RbIrF6 in R-3; r²SCAN; average volume per atom: 16 Å3/atom
Ca2MnN3 in Immm, orthorhombic; r²SCAN+rVV10; average volume per atom: 13 Å3/atom
Ba2MgH6 in P-3m1, trigonal; r²SCAN; average volume per atom: 14 Å3/atom
TiMnRh2 in P4/mmm; r²SCAN; average volume per atom: 14 Å3/atom
AgSnSe2 in R-3m, rhombohedral; r²SCAN+rVV10; average volume per atom: 23 Å3/atom
Ni2TeO6 in P-31m; r²SCAN; average volume per atom: 10 Å3/atom
ScSI in P3m1, trigonal; r²SCAN+D4; average volume per atom: 28 Å3/atom
Na2AgTaS4 in I-4, tetragonal; r²SCAN+rVV10; average volume per atom: 24 Å3/atom
HPO3 in P21, monoclinic; r²SCAN+D4; average volume per atom: 11 Å3/atom
Mn3Fe2O2F8 in P42/mnm; r²SCAN+U; average volume per atom: 12 Å3/atom
TlFe2Se2 in C2/m, monoclinic; r²SCAN+rVV10; average volume per atom: 21 Å3/atom
ScNiSi in P-62m, hexagonal; r²SCAN; average volume per atom: 15 Å3/atom; vs measured: ScNiSi (Pnma): volume = 14.81 Å³/atom (diffraction)
Cs2Cr2Cl3F3 in Cc; r²SCAN+U+rVV10; average volume per atom: 24 Å3/atom
Ba2SbI in R-3m; PBE; average volume per atom: 47 Å3/atom
TaVO4 in Cmmm; PBE; average volume per atom: 11 Å3/atom
K2NaAgTe2 in P-4m2; r²SCAN; average volume per atom: 32 Å3/atom
CeTlPb in P63/mmc, hexagonal; PBE; average volume per atom: 30 Å3/atom
Sb2OCl8 in P-1; r²SCAN+D3; average volume per atom: 27 Å3/atom
Li3CoH6 in R-3, rhombohedral; PBE; average volume per atom: 8 Å3/atom
KBaGeSi3 in P21; r²SCAN; average volume per atom: 26 Å3/atom
Ga3Al5O12 in R3; r²SCAN; average volume per atom: 9 Å3/atom
SiO2 in I-42d, tetragonal; r²SCAN0; average volume per atom: 15 Å3/atom; vs measured: SiO2 (P3221): volume = 12.55 Å³/atom (diffraction)
FeOF in Cmmm; r²SCAN+U; average volume per atom: 11 Å3/atom
TiFeP in Pnma, orthorhombic, NM calculation; r²SCAN; average volume per atom: 12 Å3/atom
L12 NbCo3 in Pm-3m, no spin; r²SCAN; average volume per atom: 12 Å3/atom
CuFeCl4 in P-42c, tetragonal; PBE; average volume per atom: 27 Å3/atom
Ba2Y2Sc4O11 in Amm2, orthorhombic; PBE; average volume per atom: 14 Å3/atom
TmAu2 in I4/mmm, tetragonal; PBE; average volume per atom: 21 Å3/atom; vs measured: volume = 19.69 Å³/atom (diffraction)
Li2NbVO6 in C2, monoclinic, NM calculation; r²SCAN+U; average volume per atom: 14 Å3/atom
Fe2O3 in P-3m1, trigonal; r²SCAN+U; average volume per atom: 11 Å3/atom; vs measured: Fe2O3 (R-3c): volume = 10.06 Å³/atom (diffraction)
NiAl3 in Cmcm; r²SCAN; average volume per atom: 14 Å3/atom
AgCrS2 in R-3m, rhombohedral; r²SCAN; average volume per atom: 20 Å3/atom; vs measured: AgCrS2 (R3m): volume = 17.93 Å³/atom (4 K, diffraction)